DFT results

r2SCAN+U, with HSE06's ε∞ run on Li6Mg3CrGe2O12 (#6) finished: maximum electromechanical coupling coefficient k_t² = 14.9 %, largest g_33 over all crystal orientations = 173.0 mV m/N, highest thin-film figure of merit for energy harvesting (e31,f²/ε) = 18.0 GPa, largest squared coupling factor of the thickness-shear mode = 17.4 %
DFT-r2SCAN run on Li2ScTiB6 (#10) finished: volume = 9.9 A^3/atom
DFT-r2SCAN run on GeTe3O8 (Ia-3) finished: density ρ = 5.96 g/cc, energy above the lowest-energy combination of other phases = 29 meV per atom, cohesive energy per atom = 4.01 eV atom⁻¹
DFT-HSE06 run on MoO3 (#40) finished: computed bandgap = 2.77 eV [experiment: MoO3 (Pnma): band gap = 2.9 eV]
DFT-r2SCAN run on ReAl2Sn (#14) finished: density ρ = 7.50 g/cc, energy above the lowest-energy combination of other phases = 195 meV per atom, cohesive energy per atom = 4.58 eV atom⁻¹
r2SCAN+DMFT at 600 K, paramagnetic run on AgO (#131), double counting: following, kelvin: 600 finished: computed paramagnetic-phase band gap from dynamical mean-field theory = 0.0 eV [experiment: AgO (P21/c): band gap = 1.1 eV (upper end of a quoted experimental range)]
DFT-r2SCAN run on Ag3CuZnBeSi2Se7S (#1) finished: density ρ = 5.18 g/cc, energy above the lowest-energy combination of other phases = 42 meV per atom, cohesive energy per atom = 3.47 eV atom⁻¹
DFT-r2SCAN run on Na4CaBi2 (R-3m) finished: computed E_P at the smallest direct gap = 3.42 eV
DFT-r2SCAN run on TlBO2 (P41) finished: bulk modulus B = 22 GPa
r2SCAN, quasi-harmonic to first order run on Zn3InAlO6 (R3m) finished: mean linear thermal expansion coefficient at room temperature from r2SCAN = 5.2 ×10⁻⁶ K⁻¹, r²SCAN mean coefficient of linear thermal expansion (CLTE) between 300 and 1000 K = 6.7 ×10⁻⁶ K⁻¹, r2SCAN Grüneisen parameter γ at room temperature = 0.93, r2SCAN thermal pressure coefficient at room temperature = 2.58 MPa/K
r2SCAN+U run on AgCuO2 (#166) finished: density ρ = 7.21 g/cc, energy above the lowest-energy combination of other phases = 25 meV per atom
Meep, on r2SCAN run on Sr2Pd9Sb3 (#15) finished: wire-grid polarizer extinction ratio at 365 nm = 19.8 dB, transmission of the wire grid at 365 nm = 63 %
r2SCAN+rVV10 run on BaCuPH (P4/nmm) finished: magnetic moment per atom = 0.00 μB per atom
Boltzmann equation in PET-MAD, on a structure that the potential relaxed and DFT didn't run on delafossite YCuO2 (#166), temperature: 300 finished: MLIP-BTE ⟨κ_lat⟩ at room temperature = 21.58 W m-1 K-1, MLIP-BTE lattice thermal conductivity κ_L in the best-conducting direction at room temperature = 25.87 W m-1 K-1, lowest principal lattice thermal conductivity (LTC) at room temperature from a phonon BTE calculation with a machine learning potential (MLP) = 19.44 W m-1 K-1, highest-to-lowest directional ratio of lattice thermal conductivity κ_l at room temperature obtained by solving the BTE with a machine learning potential (MLP) = 1.33, orientation-averaged phonon thermal conductivity at room temperature excluding phonon-isotope scattering (BTE with MLIP force constants) = 21.79 W m-1 K-1, phonon ⟨Γ/ω⟩ at room temperature (MLIP, BTE) = 1.63 %
Boltzmann equation in r2SCAN run on rock-salt SrO (Fm-3m) finished: off-diagonal fraction κ_OD/κ_L at 600 K (BTE, r2SCAN) = 3.00 %, anisotropy factor κ_lat(max)/κ_lat(min) at T = 600 K from the BTE with the r2SCAN meta-GGA = 1.00, worst-direction phonon thermal conductivity k_ph at 600 K (Boltzmann transport, r2SCAN) = 5.91 W m-1 K-1, mean phonon Γ/ω at 600 K (r2SCAN BTE) = 6.80 %, directionally averaged lattice contribution to the thermal conductivity at 600 K (DFT, r2SCAN) = 5.91 W m-1 K-1
HSE06 with spin-orbit coupling run on SrWON2 (#9) finished: HSE06+SOC band gap = 1.57 eV, HSE06 spin splitting at the valence band maximum = 0.000 meV, HSE06 linear spin-splitting constant α_VBM = 0.04 eV Å, HSE06 Rashba fraction of the VBM spin texture = 0.00 %, conduction-band-edge spin splitting calculated with HSE06 = 302 meV, valley splitting at the valence band maximum (HSE06) = 0.000 meV